We ran HSE06 hybrid DFT on AcAs in Fm-3m and found that its computed smallest valence-to-conduction band separation at the same k-point is 0.72 eV and its ρ is 7.55 g/cm³.
When C54 TiSi2(001) surface is calculated with DFT (PBEsol), the work function is 3.74 eV. Experimentally, TiSi2 (Fddd) has a work function of 3.95 eV.
When Fe2 Hf1 Si2(011) surface in Pbcm is calculated with r2SCAN meta-GGA, the work function is 4.33 eV.
We ran HSE06+D3 on Hg1 S2 Zn1 in P-4m2 and found that its net spin moment is 0.00 Bohr magnetons per atom.
We ran r2SCAN+rVV10 on L-Mg2NF and found that its cell volume per atom is 10.8 Å^3/atom. When it is measured, the volume is 11.00 Å³/atom (diffraction).
We ran PBEsol, with HSE06's band energies on Al2 C1 S1 in P-3m1 (carriers: holes) and found that its hole mobility along the highest-mobility axis (full matrix elements) is 18 cm²/Vs, its in-plane hole mobility (ab plane of a tetragonal, trigonal or hexagonal crystal) is 18 cm²/Vs, its hole mobility parallel to the c axis of a uniaxial crystal is 0.0 cm²/Vs, its weighted hole mobility μ(m*_DOS/me)^(3/2) is 150 cm²/Vs, its hole momentum relaxation time is 15 fs and its magnitude of the thermoelectric power α for hole doping of 10¹⁸ cm⁻³ within that model is 620 uV/K.
We ran r2SCAN+rVV10 on La2H3O in Pn-3m and found that its enthalpy of formation is -1.53 eV per atom.
We ran r2SCAN meta-GGA on Fe1 Mg6 O8 in Fm-3m and found that its ρ is 3.72 g/cm³, its signed distance to the hull of all other phases (positive above) is 20 meV per atom and its E_coh per atom is 5.17 eV per atom.
When Zn2TeSe in R3m is calculated with HSE06 hybrid DFT, the computed electronic band gap is 1.47 eV. In experiments on ZnSe0.5Te0.5 (alloy, F-43m), the band gap is 2.3 eV.
When GeSb2Te4 in R-3m is calculated with HSE06+D3, the cell volume per atom is 28.9 Å^3/atom.
We ran HSE06 hybrid DFT on Ca3 Mo1 O6 in R-3 and found that its computed electronic band gap is 4.11 eV.
When C2 Ge1 Nb4 in Cmcm is calculated with r2SCAN meta-GGA, the incompressibility is 233 GPa.
When zinc-blende ZnTe is calculated with a calculation of effective masses (r2SCAN on HSE06's structure, without spin-orbit coupling), the energy of the lowest opposite-spin conduction state above the conduction band minimum is 0.00 eV, the interband spacing to the next-higher band at the electron band edge is 3.11 eV, the smallest separation ΔE_min to the next band for near-edge hole states is 0.00 eV, the mh* along the lightest direction is 0.51 m0, the hole effective mass in the heaviest direction is 0.51 m0 and the energy separation between the VBM and the opposite-spin valence band edge is 0.00 eV. Experiment gives ZnTe (F-43m) a hole mass of 0.6 m_e (zinc blende, single value).
We ran r2SCAN meta-GGA on As2 Cd1 Sr2(130) surface in Cmc21 and found that its surface energy γ is 0.66 J m⁻².
We ran strained cells' levels (r2SCAN, without spin-orbit coupling) on wurtz-kesterite Ag2ZnSiS4 and found that its deformation potential E_def of the valence band is 1.9 eV.
When In1 Li1 Mo2 O8 in C2/c is calculated with r2SCAN meta-GGA, the incompressibility is 122 GPa.